Calculated properties

With GGA-PBEsol, we obtain for CsRbLi$_2$Zn$_2$O$_4$ (C222) (-1% uniaxial strain parallel to [001]) an E$_{strained}$ − E$_{unstrained}$ of 0.511 meV atom⁻¹ and a σ$_{uniaxial}$ (tensile > 0) of -1.142 GPa.
With GGA-PBEsol, we obtain for TaB (Cmcm) (+0.75% uniaxial strain parallel to [001]) a volume of 11.1 Å³/atom. In the lab, unstrained TaB (Cmcm) shows a volume of 11.21 Å³/atom (diffraction).
Calculations on CaN2Cl2 (C2/m) with r2SCAN+D3(BJ) yield a softest optical mode frequency at q = 0 (negative if unstable) of 34.68 cm^-1.
Calculations on GaAlB$_2$N$_4$ (R3m) with HSE12 yield a calculated bandgap of 4.39 eV.
Calculations on Nb$_4$VMo (P-3m1) with AM05 yield a calculated bandgap of 0.00 eV.
With GGA-PBEsol, we obtain for Ta2SiGe3 (P3m1) (remark: without LO-TO splitting) a highest phonon wavenumber at q = 0 (without LO–TO splitting) of 357 cm^-1.
With GGA-PBEsol, we obtain for CuAlSnSe$_4$ (I-4) (+2% biaxial strain parallel to (001)) an E$_{strained}$ − E$_{unstrained}$ of 3.001 meV atom⁻¹ and a direction-averaged in-plane stress σ$_{ip}$ (positive for tension) of 0.959 GPa.
Calculations on ScTiSnN (P-6m2) with HISS yield a DOS within ~0.2 eV of E$_F$ of 0.390 states/eV per atom.
Calculations on NaGaAs (C2/m) with BEEF-vdW (remark: without LO-TO splitting) yield a highest phonon wavenumber at q = 0 (without LO–TO splitting) of 242 cm^-1.
Calculations on Mg$_2$Pd$_3$As (R-3m) with r²SCAN yield a volume of 16.6 Å³/atom.
With r²SCAN, we obtain for zinc-blende BP (F-43m) (+2% uniaxial strain along [110]) a volume of 11.8 Å³/atom. As measured, unstrained BP (F-43m) has a volume of 11.77 Å³/atom (diffraction).
With r²SCAN, we obtain for La$_3$AlC (Pm-3m) a formation enthalpy of -0.31 eV per atom.
With PET-OMAD-S (machine-learned potential), we obtain for VRh2Pt (P4/mmm) an arithmetic mean of the Voigt and Reuss shear moduli of 157.8 GPa, an isotropic Young's modulus in the Voigt–Reuss–Hill (VRH) scheme of 395.8 GPa, a c$_{11}$ of 424.0 GPa, a c$_{12}$ of 182.8 GPa, a c$_{13}$ of 191.9 GPa and a c$_{33}$ of 434.4 GPa.
With GGA-PBEsol, we obtain for BaSr$_2$Sb$_2$ (P-3m1) (remark: without LO-TO splitting) a highest phonon wavenumber at q = 0 (without LO–TO splitting) of 127 cm^-1.
Calculations on MgTlBiCl$_6$ (P312) with mBJ yield a hole eff. mass (directional harmonic avg.) of 1.892 m_e.
With r²SCAN, we obtain for Hf$_3$ZrO$_8$ (P1) a volume of 11.2 Å³/atom.
With TPSS, we obtain for L11 PtCu (R-3m) a volume of 13.6 Å³/atom.
With GGA-PBEsol, we obtain for Sb$_2$Al$_3$P$_5$ (I-4m2) (at 3 gigapascals) a DOS within ~0.2 eV of E$_F$ of 0.146 states/eV per atom.
With LDA, we obtain for SiSeH2 (Cm) (on the lattice of SiSH2) (remark: doubtful: the cell may not be fully relaxed; without LO-TO splitting) a highest phonon wavenumber at q = 0 (without LO–TO splitting) of 3987 cm^-1.
Calculations on FePbF$_6$ (R-3) with r²SCAN yield a formation enthalpy of -2.38 eV per atom.
With GGA-PBEsol, we obtain for CaMgSi3 (Pmn21) a formation enthalpy of -0.10 eV per atom.
Calculations on In2Al4P3Bi3 (P3m1) with MACE-MPA-0 (machine-learned potential) (remark: doubtful: it relaxed to a cell whose proportions differ from the given one's by over 8%) yield an arithmetic mean of the Voigt and Reuss shear moduli of 13.66 GPa, an isotropic Young's modulus in the Voigt–Reuss–Hill (VRH) scheme of 37.78 GPa, a c$_{11}$ of 73.85 GPa, a c$_{12}$ of 40.62 GPa, a c$_{13}$ of 44.26 GPa and a c$_{33}$ of 79.43 GPa.
With SevenNet-l3i5 (machine-learned potential), we obtain for KIrTe2 (P-3m1) a bulk modulus K of 43 GPa.
With r²SCAN, we obtain for La$_6$Ga$_2$NO (Fm-3m) (remark: without LO-TO splitting) a highest phonon wavenumber at q = 0 (without LO–TO splitting) of 370 cm^-1.